First-principles data

PET-OMat-S (machine-learned potential) gives a (001)-oriented surface of HfGe2 (hafnium germanide) (Cmcm) (film 9.4 angstroms in thickness) a surface energy γ of 1.17 J/m^2.
HSE03 predicts that the (001) surface of InAs (Pa-3) (7.5 Å film) (remark: doubtful: the cells may differ in a second way, such as a distortion that only some of them made, so their differences needn't come from the stated change) has an EA of 3.85 eV. Experiment gives InAs (cubic, F-43m) an electron affinity of 4.9 eV.
LDA predicts that a (110)-oriented surface of zinc-blende AlAs (F-43m) (film 8.0 angstroms in thickness) has an E_vac − E_VBM of 5.56 eV. When AlAs (F-43m) is measured, the ionisation energy is 6 eV.
LDA predicts that a (100)-oriented surface of beta-CsCrCl3 (film 18.6 angstroms in thickness) (remark: not the ground state) has an EA of 3.16 eV.
PET-OMAD-S (machine-learned potential) predicts that a (110)-oriented surface of GeS2-II (film 9.8 angstroms in thickness) has a surface energy γ of 0.57 J/m^2.
LDA gives LaI3 (lanthanum iodide) (R-3) a formation energy of -1.83 eV per atom. Experiment gives LaI3 (Cmcm) a formation enthalpy of -669.4 kJ/mol.
revPBE+D3(BJ) predicts that a (010)-oriented surface of PbSn3O8 (lead tin oxide) (Cmmm) (film 6.9 angstroms in thickness) has an E_vac − E_VBM of 7.62 eV.
PBE gives L12 PtAu3 (remark: doubtful) a density of states within about 0.4 eV of the Fermi energy of 0.431 states/eV per atom.
PBE+D3(BJ) gives a sheet of ScSbSTe2 (Cm) (1 layer) (remark: doubtful) an EA of 4.69 eV.
PBEsol predicts that V_{Mn}× (site 1 of 2) in BiMn2SbO6 (R3) (30-site supercell) has a total spin magnetic moment of the cell of 19 Bohr magnetons and a maximum site-projected spin moment of 3.978 Bohr magnetons.
WC gives a (111) thin film of CoSi2 (cobalt silicide) (approximately 12 Å thick, with W on the outermost Si sites) a density of states within about 0.2 eV of the Fermi energy of 0.540 states/eV per atom and a maximum site-projected spin moment of 0.000 Bohr magnetons.
PBEsol predicts that a (100)-oriented surface of Ta-Nb compound TaNb (Cmmm) (film 9.8 angstroms in thickness) has a density of states within about 0.2 eV of the Fermi energy of 0.899 states/eV per atom.
PBE predicts that V_{N}× in soda niter (NaNO3) (30-atom cell, chemical potentials of the pure elements) has a defect formation enthalpy ΔHf of 2.72 eV.
PBE+D2 predicts that a (110)-oriented surface of MoGeSi (I4mm) (film 11.5 angstroms in thickness) has a density of states within about 0.2 eV of the Fermi energy of 0.536 states/eV per atom.
HSEsol predicts that Bi_{Te}× in a sheet of Bi2Te2Se (35-site supercell) has a calculated largest energy gap near the Fermi level of 0.915 eV, a calculated gap between the highest occupied and lowest unoccupied levels of 0.282 eV, a total spin magnetic moment of the cell of 1 Bohr magnetons and a maximum site-projected spin moment of 0.265 Bohr magnetons.
r2SCAN predicts that Ta2O5 (tantalum oxide) (Pmmn) has a volume of 13.9 Å^3/atom. Experimentally, Ta2O5 (Pmmm) has a volume of 12.73 Å³/atom (diffraction).
rSCAN gives a (11-20)-oriented surface of GaAlP2 (gallium aluminum phosphide) (P3m1) (film 3.8 angstroms in thickness) an EA of 3.78 eV.
PBE gives O_{N} (next to 3 Ta and 3 W) in Ta3WN4 (tantalum tungsten nitride) (P-6m2) (6.25% O doping) a unit-cell parameter a of 2.937 angstrom, a c-axis length of 11.65 angstrom, an average distance from the dopant site to its 6 nearest neighbors of 2.286 angstrom and a volume change per atom of 0.742 %.
r2SCAN predicts that the (11-20) surface of Cd2PCl (R3m) (10.8 Å film) has an EA of 3.92 eV.
HSE06 predicts that a (11-20)-oriented surface of MgSnN2 (magnesium tin nitride) (R3m) (film 5.1 angstroms in thickness) has a calculated minimum direct energy gap of 1.173 eV. When bulk MgSnN2 (alloy, Fm-3m) is measured, the band gap is 2.3 eV.
rev-vdW-DF2 gives V_{Nb}× in WNbSe3Te (P3m1) (24-site supercell) a density of states within about 0.4 eV of the Fermi energy of 0.361 states/eV per atom.
LDA gives monoclinic Li2MnO3 a maximum site-projected spin moment of 2.574 Bohr magnetons. When it is measured, the ordered moment is 2.296 μB (single crystal, for Mn, 10 K, single-crystal neutron diffraction).
optB88-vdW gives a (0001)-oriented surface of beta-Si3N4 (P6_3/m) (film 7.3 angstroms in thickness) an EA of 4.14 eV. Measurements on Si3N4 (amorphous) find an electron affinity of 2.1 eV.
PBE+D3(BJ) gives Mg4TeSSe2 (I-42m) a calculated band gap of 2.55 eV.